compound & symmetry & case & functional & remark & mean atomic volume [A^3/atom] & observed \\
\hline
ZnMn2CrO6 & R3 & -0.75% biaxial strain in the (0001) plane & DFT-r2SCAN & - & 10 & - \\
rhombohedral InGa6As7 & R3m, rhombohedral & -2.4% (0001) biaxial strain & PET-MAD-S 1.6 (machine-learned potential) & - & 23 & - \\
Pb4SSe3 & C2/m & - & DFT-r2SCAN & - & 29 & - \\
triclinic C6H16O14 & P-1, triclinic & under 2 GPa & rVV10 & - & 7 & C6H16O14 (P-1) at ambient pressure: volume = 7.50 Å³/atom (295 K, diffraction) \\
trigonal NbV3Se6Te2 & P3m1, trigonal & - & rev-vdW-DF2 & - & 22 & - \\
orthorhombic fluorine & Cmce, orthorhombic & under 2 GPa & rVV10 & - & 12 & - \\
orthorhombic ordered MoS0.5Se1.5 & Pmm2, orthorhombic & - & r2SCAN+D3(BJ) & - & 20 & - \\
Pb4STe3 & P4/mmm & -1% uniaxial strain along [001] & DFT-PBEsol & - & 31 & - \\
Sr3Ga2O6 & R-3c & - & DFT-PBEsol & - & 15 & - \\
tetragonal cobalt oxyfluoride & P41212, tetragonal & - & PET-OMat-S (machine-learned potential) & not the ground state & 10 & - \\
orthorhombic Pt10InPb & Pmmm, orthorhombic & - & DFT-HSE06 & - & 16 & - \\
monoclinic Ga3B5N6Sb2 & Pm, monoclinic & - & DFT-PBEsol & doubtful: the cells may differ in a second way, such as a distortion that only some of them made, so their differences needn't come from the stated change & 13 & - \\
rhombohedral ordered MgS0.5Te0.5 & R3m, rhombohedral & - & DFT-r2SCAN & - & 28 & - \\
Sc2InTe & R-3m & - & DFT-r2SCAN & - & 25 & - \\
orthorhombic Ti2Pt3 & Cmcm, orthorhombic & +1.6% uniaxial deformation along [001] & DFT-PBEsol & - & 15 & - \\
orthorhombic C4H4I2ZnN2 & Imma, orthorhombic & under 1.5 GPa & PET-OMat-S+D3(BJ) (machine-learned potential) & - & 13 & - \\
TiVCr2N4 & Pmm2 & at 3 GPa & PET-OMat-S (machine-learned potential) & - & 9 & - \\
monoclinic ruthenium(VIII) oxide & C2/c, monoclinic & -1% (001) biaxial strain & PET-OMat-S+D3(BJ) (machine-learned potential) & - & 15 & - \\
Cu2GeSeS2 & Cc & - & r2SCANh & - & 19 & - \\
L12 TiPd3 & - & -1.2% (111) biaxial strain & mBEEF & - & 14 & unstrained TiPd3 (Pm-3m): volume = 13.94 Å³/atom (diffraction) \\
cubic phosphorus & Pa-3, cubic & under 1.5 GPa & DFT (LDA) & - & 14 & P (Cmce) at ambient pressure: volume = 19.03 Å³/atom (293 K, diffraction) \\
orthorhombic Sr2CaMgCl8 & Cmmm, orthorhombic & -1% (100) biaxial strain & DFT-r2SCAN & - & 29 & - \\
wolframite-type MgWO4 & P2/c & +0.75% uniaxial strain along [100] & PET-OMAD-S+D3(BJ) (machine-learned potential) & - & 11 & unstrained MgWO4 (P2/c): volume = 11.00 Å³/atom (diffraction) \\
L10 PtMn & - & +0.75% uniaxial deformation along [100] & HISS & - & 15 & unstrained PtMn (P4/mmm): volume = 14.66 Å³/atom (diffraction) \\